Computed values

| crystal | space group | method | result | measured |
|---|---|---|---|---|
| Cd3HgS2Te2 | P3m1 | SG4 | shear modulus (Hill average) 13.24 GPa; Young's modulus (Hill average) 36.35 GPa; elastic constant C11 66.39 GPa; elastic constant C12 40.32 GPa; elastic constant C13 34.68 GPa; elastic constant C33 77.61 GPa | - |
| InAgAuPd | I-4m2 | PET-OMat-S (machine-learned potential) | shear modulus (Hill average) 22.95 GPa; Young's modulus (Hill average) 64.38 GPa; elastic constant C11 126.9 GPa; elastic constant C12 96.16 GPa; elastic constant C13 104.7 GPa; elastic constant C33 126.9 GPa | - |
| Cd3BeSeTe3 | Amm2 | MACE-MPA-0 (machine-learned potential) | shear modulus (Hill average) 15.69 GPa; Young's modulus (Hill average) 41.98 GPa; highest zone-centre vibration of the computed cell 431.9 cm⁻¹; Poisson's ratio (Hill average) 0.338; longitudinal speed of sound in a polycrystal 3.445 km/s; transverse speed of sound in a polycrystal 1.705 km/s | - |
| Mg2Rb2AsSb | P4mm | N12 | shear modulus (Hill average) 14.68 GPa; Young's modulus (Hill average) 35.21 GPa; elastic constant C11 54.99 GPa; elastic constant C12 6.97 GPa; elastic constant C13 10.35 GPa | - |
| BeSiBiSb | Cc | PET-OMAD-S (machine-learned potential) | shear modulus (Hill average) 30.71 GPa; Young's modulus (Hill average) 77.32 GPa; highest zone-centre vibration of the computed cell 495.4 cm⁻¹; energy of mixing from BeSiSb2 and BeSiBi2 in the I-42d structure 2.517 meV/atom; Poisson's ratio (Hill average) 0.259; longitudinal speed of sound in a polycrystal 3.959 km/s | - |
| Sr2LiAsO | P4/mmm | SG4 | shear modulus (Hill average) 43.64 GPa; Young's modulus (Hill average) 104.1 GPa; elastic constant C11 129.3 GPa; elastic constant C12 26.83 GPa; elastic constant C13 26.91 GPa; elastic constant C33 93.73 GPa | - |
| Al2In5As5P2 | R3m | PET-MAD-S 1.6 (machine-learned potential) | shear modulus (Hill average) 29.50 GPa; Young's modulus (Hill average) 76.41 GPa; elastic constant C11 106.2 GPa; elastic constant C12 43.08 GPa; elastic constant C13 35.18 GPa; elastic constant C33 120.4 GPa | - |
| ZnCa2O3 | C2/m | MACE-MPA-0 (machine-learned potential) | shear modulus (Hill average) 46.94 GPa; Young's modulus (Hill average) 124.3 GPa; Poisson's ratio (Hill average) 0.325; longitudinal speed of sound in a polycrystal 6.556 km/s; transverse speed of sound in a polycrystal 3.341 km/s; elastic Debye temperature 477.2 K | - |
| Zn3HgS3Te | P3m1 | GGA-PBEsol | shear modulus (Hill average) 23.47 GPa; Young's modulus (Hill average) 62.63 GPa; elastic constant C11 92.10 GPa; elastic constant C12 48.40 GPa; elastic constant C13 41.66 GPa; elastic constant C33 121.7 GPa | - |
| rock-salt sodium bromide | Fm-3m | GGA-PBEsol | shear modulus (Hill average) 12.18 GPa; Young's modulus (Hill average) 30.76 GPa; elastic constant C11 45.94 GPa; elastic constant C12 9.51 GPa; elastic constant C44 9.25 GPa; Poisson's ratio (Hill average) 0.263 | shear modulus 11 GPa (cubic, 293 K, polycrystalline average calculated from single-crystal elastic data), Young's modulus 29 GPa, C11 41.1 GPa, C12 9.7 GPa (rock-salt, single crystal, 293 K), C44 10.7 GPa (4.2 K), Poisson's ratio 0.264 (rock salt, 295 K, Hill average of single-crystal constants, ultrasonic pulse) |
| Al2ZnW | I4/mmm | MACE-MPA-0 (machine-learned potential) | shear modulus (Hill average) 59.21 GPa; Young's modulus (Hill average) 156.9 GPa; elastic constant C11 173.9 GPa; elastic constant C12 165.3 GPa; elastic constant C13 80.89 GPa; elastic constant C33 352.5 GPa | - |
| AgCa2LiCl6 | R3 | PET-MAD-S 1.6 (machine-learned potential) | shear modulus (Hill average) 11.55 GPa; Young's modulus (Hill average) 30.98 GPa; elastic constant C11 46.72 GPa; elastic constant C12 25.64 GPa; elastic constant C13 25.57 GPa; elastic constant C33 46.76 GPa | - |